Calculated properties

Crystal  Space group  Method  Remark  Formation energy [eV/atom]  experiment
NaBiSeS  I41md  PBEsol+D3(BJ)  doubtful: it includes the strain energy of another functional's geometry  -0.79  -
Ge$_{5}$Si$_{7}$  Cm, No. 8  DFT-LDA  -  0.02  -
TaWC  P3m1, No. 156  DFT (PBEsol)  -  -0.40  -
TaWGe$_{2}$Si$_{2}$  Amm2, No. 38  DFT (PBE)  doubtful: it includes the strain energy of another functional's geometry  -0.18  -
YAlO$_{3}$  R$\bar{3}$c, No. 167  DFT (r2SCAN)  -  -3.62  YAlO3 (perovskite, Pnma): formation enthalpy -1813.4 kJ/mol (298 K)
tetragonal AgGaS$_{2}$  -  DFT (PBE)  doubtful: it includes the strain energy of another functional's geometry  -0.50  formation enthalpy -302.8 kJ/mol (298 K, EMF)
TaNbMo$_{2}$As$_{8}$  P1, No. 1  PET-OMAD-S (machine-learned potential)  -  -0.43  -
SnS$_{2}$  Fd$\bar{3}$m, No. 227  DFT (PBEsol)  -  -0.44  SnS2 (P-3m1): formation enthalpy -40 kcal/mol (298 K)
antifluorite Li$_{2}$S  Fm$\bar{3}$m, No. 225  PET-MAD-S 1.6 (machine-learned potential)  -  -1.53  formation enthalpy -1.525 eV/atom (298.15 K)
Zr2TiWSi8  C222  PET-MAD-S 1.6 (machine-learned potential)  -  -0.41  -
CdS  P63/mmc  WC  doubtful: it includes the strain energy of another functional's geometry  -0.49  CdS (hexagonal, P63mc): formation enthalpy -161.9 kJ/mol, or -0.839 eV/atom
HfTiO$_{4}$  P2$_{1}$, No. 4  DFT (PBEsol)  -  -3.28  HfTiO4 (orthorhombic alpha-PbO2 type, disordered, Pbcn): formation enthalpy -2034 kJ/mol (powder, 298 K, oxide-melt solution calorimetry with tabulated oxide enthalpies)